{"formula": "rhombohedral MoIr", "sg": "R-3m", "xc": "PBEsol", "cell parameter a [Å]": 2.731, "cell length c [Å]": 13.56, "density [g/cm^3]": 16.39, "mean nearest-neighbor separation [Å]": 2.731, "shortest interatomic contact [Å]": 2.731}
{"formula": "orthorhombic yttrium monoselenide (YSe)", "sg": "Immm", "xc": "PBEsol", "cell parameter a [Å]": 4.012, "b lattice parameter [Å]": 4.038, "cell length c [Å]": 5.690, "density [g/cm^3]": 6.049, "mean nearest-neighbor separation [Å]": 2.845, "average bond length from Y to its 6 closest atoms [Å]": 2.846}
{"formula": "tetragonal K3Mn2Cl7", "sg": "I4/mmm", "observed": "a = 5.027, c = 25.325 Å (K3Mn2Cl7 type, tetragonal, X-ray powder diffraction)", "xc": "PBE", "cell parameter a [Å]": 5.063, "cell length c [Å]": 25.61}
{"formula": "hexagonal ordered ScTa0.5Nb0.5N2", "sg": "P-6m2", "xc": "PBE", "cell parameter a [Å]": 3.077, "cell length c [Å]": 10.63, "density [g/cm^3]": 7.999, "mean nearest-neighbor separation [Å]": 2.217, "shortest interatomic contact [Å]": 2.215}
{"formula": "Li2AuAlAs2", "sg": "R3m", "xc": "PBEsol", "cell parameter a [Å]": 4.252, "cell length c [Å]": 20.71}
{"formula": "Mg2CdO3", "sg": "I4/mmm", "xc": "PBEsol", "cell parameter a [Å]": 3.145, "cell length c [Å]": 13.21}
{"formula": "tetragonal CoNiSi4", "sg": "P4/nmm", "case": "Ge_Si center (next to 2 Co, 2 Ni and 6 Si), 1 in 32", "xc": "PBEsol", "cell parameter a [Å]": 3.781, "cell length c [Å]": 10.68, "mean dopant–neighbour distance over the 10 closest atoms [Å]": 2.557, "change in average atomic volume [%]": 0.525}
{"formula": "anatase hafnium(IV) oxide", "sg": "I41/amd", "observed": "HfO2 (phase not stated): density = 10.2 g/cm³", "xc": "PBEsol", "cell parameter a [Å]": 3.987, "cell length c [Å]": 10.51, "density [g/cm^3]": 8.372, "mean nearest-neighbor separation [Å]": 2.056, "shortest interatomic contact [Å]": 2.056}
{"formula": "TiNb2AlC2", "sg": "P3m1", "xc": "PBEsol", "cell parameter a [Å]": 3.092, "cell length c [Å]": 18.71}
{"formula": "Sn2CdSeTe2", "sg": "P3m1", "xc": "r²SCAN", "cell parameter a [Å]": 4.366, "cell length c [Å]": 10.64}
{"formula": "tetragonal HfAgGa2", "sg": "P4/mmm", "case": "Pt_Ag center, 25% Pt", "xc": "PBE", "cell parameter a [Å]": 4.181, "cell length c [Å]": 3.987, "mean dopant–neighbour distance over the 12 closest atoms [Å]": 2.882, "change in average atomic volume [%]": -0.999}
{"formula": "orthorhombic Nb2MoSi6", "sg": "C222", "case": "Ta_Nb center, 12.5% Ta", "xc": "r²SCAN", "cell parameter a [Å]": 4.712, "b lattice parameter [Å]": 8.248, "cell length c [Å]": 6.537, "mean dopant–neighbour distance over the 10 closest atoms [Å]": 2.683, "change in average atomic volume [%]": -0.081}
{"formula": "TiZn", "case": "(110) film, about 9 Å thick", "xc": "PBEsol", "cell parameter a [Å]": 3.100, "b lattice parameter [Å]": 4.384, "mean nearest-neighbor separation [Å]": 2.690, "height difference Δz between the highest and lowest atoms [Å]": 7.025}
{"formula": "trigonal AgInI4", "sg": "P-3m1", "case": "S_I center (site 3 of 4), 1 in 24", "xc": "PBE+D3(BJ)", "cell parameter a [Å]": 4.188, "cell length c [Å]": 25.89, "mean dopant–neighbour distance over the 3 closest atoms [Å]": 2.599, "change in average atomic volume [%]": -1.698}
{"formula": "tetragonal iron mononitride (FeN)", "sg": "I-4m2", "case": "under +2.4% of biaxial strain in the (001) plane", "xc": "PBEsol", "cell parameter a [Å]": 3.032, "cell length c [Å]": 4.046}
{"formula": "Hf3Zr2C5", "sg": "Immm", "xc": "PBEsol", "cell parameter a [Å]": 3.280, "b lattice parameter [Å]": 4.634, "cell length c [Å]": 16.39, "density [g/cm^3]": 10.37, "mean nearest-neighbor separation [Å]": 2.313, "shortest interatomic contact [Å]": 2.309}
{"formula": "rhombohedral ordered Sc0.5In0.25Ga0.25N", "sg": "R-3m", "case": "Sn_Ga center, 1 in 4", "xc": "PBEsol", "cell parameter a [Å]": 3.184, "cell length c [Å]": 30.71, "mean dopant–neighbour distance over the 6 closest atoms [Å]": 2.210, "change in average atomic volume [%]": 1.620}
{"formula": "B3C6PN2", "sg": "P1", "xc": "PBEsol", "cell parameter a [Å]": 3.741, "b lattice parameter [Å]": 4.590, "cell length c [Å]": 5.322}
{"formula": "FeSi-type RhSn", "observed": "a = 5.132 Å (FeSi type (B20))", "xc": "PBEsol", "cell parameter a [Å]": 5.137, "density [g/cm^3]": 10.86, "mean nearest-neighbor separation [Å]": 2.689, "shortest interatomic contact [Å]": 2.689}
{"formula": "monoclinic ordered WSe0.25S1.75", "sg": "Cm", "case": "P_S center (site 5 of 7), 14.3% P", "xc": "PBE+D3(BJ)", "cell parameter a [Å]": 24.63, "b lattice parameter [Å]": 3.181, "cell length c [Å]": 5.507, "mean dopant–neighbour distance over the 3 closest atoms [Å]": 2.425, "change in average atomic volume [%]": -1.083}
{"formula": "ω-titanium", "case": "Ta_Ti center (11-fold site), 1 in 36", "xc": "LDA", "cell parameter a [Å]": 4.462, "cell length c [Å]": 2.765, "mean dopant–neighbour distance over the 11 closest atoms [Å]": 2.815, "change in average atomic volume [%]": 0.316}
{"formula": "rhombohedral SrPbPI", "sg": "R3m", "xc": "rev-vdW-DF2", "cell parameter a [Å]": 4.331, "cell length c [Å]": 24.44, "density [g/cm^3]": 5.680, "mean nearest-neighbor separation [Å]": 3.022, "average layer spacing d_avg [Å]": 8.146}
{"formula": "orthorhombic In3Sn", "sg": "Cmmm", "xc": "PBE", "cell parameter a [Å]": 7.214, "b lattice parameter [Å]": 9.068, "cell length c [Å]": 3.379, "density [g/cm^3]": 6.958, "mean nearest-neighbor separation [Å]": 3.354, "average bond length from In to its 12 closest atoms [Å]": 3.400}
{"formula": "tetragonal YNi2Si2", "sg": "I4/mmm", "observed": "a = 3.963, c = 9.544 Å (powder X-ray diffraction)", "xc": "PBE", "cell parameter a [Å]": 3.970, "cell length c [Å]": 9.549}
{"formula": "trigonal ordered In0.5Ga0.5S0.25Se0.75", "sg": "P3m1", "case": "Cl_S center, 1 in 4", "xc": "PBE+D3(BJ)", "cell parameter a [Å]": 3.886, "cell length c [Å]": 16.21, "mean dopant–neighbour distance over the 3 closest atoms [Å]": 2.637, "change in average atomic volume [%]": 1.516}
{"formula": "CdZn3S3Se", "sg": "Pm", "case": "under +1% of biaxial strain in the (001) plane (on the ordered crystal's own axes)", "xc": "PBEsol", "cell parameter a [Å]": 6.501, "b lattice parameter [Å]": 3.942, "cell length c [Å]": 6.729}
{"formula": "trigonal ordered CdSe0.5Te0.5", "sg": "P3m1", "case": "Sb_Se center, 1 in 9", "xc": "r²SCAN", "cell parameter a [Å]": 4.495, "cell length c [Å]": 7.387, "mean dopant–neighbour distance over the 4 closest atoms [Å]": 2.755, "change in average atomic volume [%]": 0.892}
{"formula": "monoclinic CoCu", "sg": "P2/m", "xc": "PBEsol", "cell parameter a [Å]": 4.384, "b lattice parameter [Å]": 2.446, "cell length c [Å]": 8.201, "density [g/cm^3]": 9.367, "mean nearest-neighbor separation [Å]": 2.428, "angle β between the conventional lattice vectors a and c [deg]": 99.06}
{"formula": "t-zirconium(IV) oxide", "observed": "a = 5.11 Å (tetragonal, face-centred fluorite-type cell), density = 6.1 g/cm³ (tetragonal)", "xc": "PBE", "cell parameter a [Å]": 3.611, "cell length c [Å]": 5.266, "density [g/cm^3]": 5.960, "mean nearest-neighbor separation [Å]": 2.072, "shortest interatomic contact [Å]": 2.072}
{"formula": "cubic Li2PdAl", "sg": "F-43m", "case": "Zn_Al center, 1 in 8", "xc": "PBE", "cell parameter a [Å]": 6.101, "mean dopant–neighbour distance over the 8 closest atoms [Å]": 2.643, "change in average atomic volume [%]": -0.025}
{"formula": "monoclinic zinc tin trioxide (ZnSnO3)", "sg": "C2/m", "xc": "PBE", "cell parameter a [Å]": 13.04, "b lattice parameter [Å]": 3.276, "cell length c [Å]": 6.175, "density [g/cm^3]": 6.026, "mean nearest-neighbor separation [Å]": 1.988, "angle β between the conventional lattice vectors a and c [deg]": 104.2}
{"formula": "monoclinic ordered Ta0.5Nb0.5As2", "sg": "Cm", "xc": "r²SCAN", "cell parameter a [Å]": 9.369, "b lattice parameter [Å]": 3.419, "cell length c [Å]": 7.819, "density [g/cm^3]": 8.751, "mean nearest-neighbor separation [Å]": 2.605, "angle β between the conventional lattice vectors a and c [deg]": 119.6}